First-principles data

monoclinic Ba5Si2N6 (C2/m, no. 12) by r²SCAN -> effective mass of electrons 0.78 m₀
CaCoAgP (P4/nmm) by r²SCAN -> shortest Co–P distance 2.21 Å, NN Ag–Ag separation 2.68 Å, shortest Ca–P distance 2.99 Å
monoclinic Ti5Zn2 (C2/m, no. 12) by r²SCAN -> E_form -0.11 eV atom⁻¹
hexagonal Eu2IrGa3 (P63/mmc, no. 194), 193Ir Mössbauer parameters by r²SCAN -> Ir IS vs. Ir metal 0.09 mm/s
orthorhombic Tl2TiS4 (Pbca, no. 61) by r2SCAN+rVV10 shifted to the HSE06 gap -> refractive index na at 589 nm 4.40, n (E ∥ b, λ = 589 nm) 3.56, index of refraction for c-polarized light (589 nm) 3.41
monoclinic Cs2RbLaF6 (P21/c, no. 14) by r²SCAN -> mean atoms-in-molecules (AIM) basin volume for Cs 38.2 Å3, mean atoms-in-molecules (AIM) basin volume for Rb 26.3 Å3, mean atoms-in-molecules (AIM) basin volume for La 19.0 Å3, mean atoms-in-molecules (AIM) basin volume for F 19.3 Å3
Fr4OsO4 (I4/m) by r2SCAN+rVV10 -> zz component of the Fr electric-field-gradient tensor in its principal axis system 24.0 ×10²¹ V/m², ηQ(Fr) 0.27, zz component of the O electric-field-gradient tensor in its principal axis system 1.94 ×10²¹ V/m², ηQ(O) 0.93, unsigned quadrupole coupling constant (QCC) of O 1.20 MHz, maximum oxygen nuclear quadrupole resonance (NQR) frequency 0.321 MHz
ZnIn8Sn2 (C2/m) by r²SCAN -> CIE L* 95, a* value 0.00, yellowness (b*) -1, CIELAB chroma 1
Rh3PdZn4 (I4/mmm) by r²SCAN -> ρλ product along the least favorable axis 14.1 ×10⁻¹⁶ Ω m²
garnet-type Mn3Fe2Ge3O12 by r2SCAN+U -> cell volume per atom 11.1 Å^3/atom; vs experimental value: volume = 11.04 Å³/atom (diffraction)
triclinic C14H12N4O2S (P-1, no. 2) by r2SCAN+rVV10 -> NN C–C separation 1.37 Å, shortest C–S distance 1.71 Å
orthorhombic CeY2PuO8 (Pmmm, no. 47) by r²SCAN -> E_form -3.45 eV atom⁻¹